Computed values

According to DFT-r2SCAN, Pd3Hg2 (I4/mmm) has an electrical resistivity of a square nanowire 8 nm wide at 300 K (r2SCAN) of 19.6 μΩ-cm. At the r²SCAN+rVV10 level, TeO2 (tellurium dioxide) (P2_12_12_1) shows a pressure derivative of the average refractive index (dn/dP) of 31.54 10⁻³ per GPa, a max. stress optical coefficient (SOC) of 26.56 per TPa, a max. AOFM for longitudinal acoustic waves of 95.2 10⁻¹⁵ s³/kg and a highest value of the Brillouin figure n⁷p²/(ρv) of 934.4 10⁻⁹ m² s/kg. According to r²SCAN+rVV10, Ag2CdGeO4 (Pmn2_1) has a ΔE_f of -1.06 eV per atom. According to linear response in PBEsol, SrIr2GeAs (I4mm) has an electron-phonon coupling parameter λ_el-ph of 0.44. According to the Bethe-Salpeter equation (on r²SCAN's bands), NaVTeO6 (P3) has a lowest singlet exciton binding energy from the Bethe–Salpeter equation of 0.987 eV, an energy separation from S_1 to the first bright excitonic state of 0.000 meV, a total oscillator strength of the lowest bright exciton of 0.20 per nm³ and a singlet–triplet exchange splitting of the lowest exciton of 327.5 meV. At the r²SCAN+rVV10 level, Ba3P4 (Fdd2) shows a mean atomic volume of 29.8 Å^3/atom. In experiments on it, the volume is 29.74 Å³/atom (diffraction). At the DFT-r2SCAN level, Ca2BeN2 (I4/mmm) shows a ΔE_f of -1.15 eV per atom. At the DFT-r2SCAN level, Th3C2As (P-3m1) shows a ρ of 10.06 g/cc, an energy relative to competing phases of -6 meV atom⁻¹, an E_coh of 6.81 eV per atom and a D(E_F) of 0.27 per eV per atom. According to DFT-r2SCAN, Ba(ClO2)2 (C2) has an ε_elec from r2SCAN of 2.82. At the r²SCAN+rVV10 level, cuprite cuprous oxide shows a ΔE_f of -0.49 eV per atom. When it is measured, the formation enthalpy is -40.3 kcal/mol (cuprite, 298 K). At the r²SCAN, of the electrons alone, at long wavelengths level, K2SnAs2 (Ibam) shows a birefringence Δn of 0.606 and a real part of the refractive index of 2.464. According to DFT-r2SCAN, Sr2AgBiS4 (Cmmm) has a high-frequency relative permittivity of 8.14, a min. optical phonon freq. of -72 cm-1 and a top of the phonon spectrum at Γ with the LO–TO correction applied of 281 cm-1.